Computed values

ordered In$_{0.5}$Ga$_{0.5}$Sb (P3m1) was studied in GGA-PBEsol, where its cell volume per atom equals 31.6 Å^3/atom.
Within r²SCAN, In$_{4}$Ga$_{2}$P$_{3}$Sb$_{3}$ (Cm) (remark: doubtful: it includes the strain energy of another functional's geometry) is found to have an E$_{form}$ of -0.27 eV per atom.
The (001) face of α-cristobalite germanium oxide (9.0 Å thick film) was studied in PBEsol+D3(BJ) (remark: doubtful: it includes the strain energy of another functional's geometry), where its specific surface energy equals 1.69 J m-2.
Within rev-vdW-DF2, a two-dimensional crystal of NiP$_{2}$SnSe$_{6}$ (C2) (1 layer thick) is found to have a highest spin moment of any atom of 1.114 Bohr magnetons.
Within HSEsol, Sn$_{3}$S$_{2}$Se$_{4}$ (Cm) is found to have a calculated bandgap of 1.20 eV.
The (001) surface of LaNbO4 (I41/a) (11.7 Å film) was studied in GGA-PBEsol, where its calculated minimum direct band gap equals 3.909 eV. In experiments on LaNbO4 (C2/c), the optical gap is 4.35 eV (from a fit that allows for excitons, at an unstated temperature, by diffuse reflectance, on a powder).
Within GGA-PBEsol, the (11-20) face of RbBa$_{2}$PCl$_{2}$ (P-6m2) (6.7 Å thick film) is found to have a specific surface energy of 0.47 J m-2.
Within GGA-PBEsol, the (110) surface of InPbTe2 (P4/mmm) (6.3 Å film) is found to have a mean nearest-neighbour distance of 2.996 angstrom, a height difference between the highest and lowest nuclei in the film of 3.506 angstrom and a shortest interatomic distance of 2.942 angstrom.
The (11-20) face of 2H-copper scandium oxide (P6$_{3}$/mmc) (8.0 Å thick film) was studied in GGA-PBE, where its electron affinity (EA) equals 2.07 eV.
Within GGA-PBEsol, the (11-20) surface of InGaAl2P4 (P3m1) (3.9 Å film) is found to have an E$_{vac}$ − E$_{VBM}$ of 5.85 eV.
The (110) face of caesium hexafluorogermanate (Cs$_{2}$GeF$_{6}$) (Fm-3m) (9.7 Å thick film) was studied in GGA-PBE, where its E$_{vac}$ − E$_{VBM}$ equals 8.04 eV.
Within PBE+D3(BJ), a two-dimensional crystal of NbSn$_{3}$S$_{8}$ (P-3m1) (2 layers thick) (remark: doubtful: the cells may differ in a second way, such as a distortion that only some of them made, so their differences needn't come from the stated change) is found to have a density of states within about 0.2 eV of the Fermi energy of 0.333 states/eV per atom.
Within LDA, a neutral W vacancy (site 1 of 2) in ordered W$_{0.75}$Mo$_{0.25}$S$_{2}$ (Imm2) (24-atom supercell, referenced to the pure elements) (remark: doubtful: it includes the strain energy of another functional's geometry) is found to have a formation energy of 6.88 eV.
Within vdW-DF2, the (001) surface of rock-salt HfC (Fm-3m) (9.2 Å film) is found to have a workfunction of 3.96 eV. Experiment gives HfC (Fm-3m) a work function of 4.63 eV.
O-site N in cubic tungstic oxide (1 of 24 replaced) was studied in GGA-PBEsol (remark: doubtful), where its substitutional energy equals 4.75 eV.
Within LDA, a two-dimensional crystal of HfSSe (P3m1) (3 layers thick) (remark: doubtful) is found to have an E$_{vac}$ − E$_{VBM}$ of 6.10 eV.
Within GGA-PBE, Ge-site Sn in RuGeS (Pmn2$_{1}$) (1 of 8 replaced) is found to have a unit cell dimension a of 2.989 angstrom, a b-axis length of 5.397 angstrom, a c of 6.122 angstrom, a mean dopant-site bond length (CN = 4) of 2.608 angstrom and a relative change in mean atomic volume of 1.800 %.
A two-dimensional crystal of beta-Bi$_{2}$Pd (1 layer thick) was studied in PBE+D3(BJ), where its workfunction equals 3.62 eV.
Within r²SCAN, a neutral In-on-Sb antisite in In2PSb (P-4m2) (32-atom cell, from the pure elements) (remark: doubtful: it includes the strain energy of another functional's geometry) is found to have a formation energy of 1.65 eV.
Within GGA-PBEsol, Ga$_{3}$AsN$_{2}$ (Cmc2$_{1}$) is found to have a highest Gamma-point phonon wavenumber of the calculated cell of 597.5 1/cm and an energy of mixing ΔE$_{mix}$ (reference states: GaN and GaAs, both in space group P63mc) of 154.9 meV atom⁻¹.
Within PBE+D3(BJ), Se-site Te (site 4 of 4) in ordered In$_{0.75}$Ga$_{0.25}$Se (P3m1) (1 of 16 replaced) is found to have a substitutional energy of 0.58 eV.
Within GGA-PBEsol, the (110) face of InCo (Pm-3m) (17.4 Å thick film) is found to have a net magnetic moment μ of 0.05 μB per atom.
ordered In$_{0.6}$Al$_{0.4}$As$_{0.8}$Sb$_{0.2}$ (Cm) was studied in PET-OMat-S (machine-learned potential), where its softest optical mode frequency at q = 0 (negative if unstable) equals 48.46 1/cm.
Within r²SCAN, Na$_{2}$Sn$_{5}$Bi (I4/mmm) is found to have a calculated density of 6.579 g/cc, a mean nearest-neighbour distance of 3.344 angstrom, a unit cell dimension a of 6.687 angstrom, a c of 9.577 angstrom, a mean Sn–neighbor distance (12 nearest neighbors) of 3.358 angstrom and a mean Bi–neighbor distance (12 nearest neighbors) of 3.358 angstrom.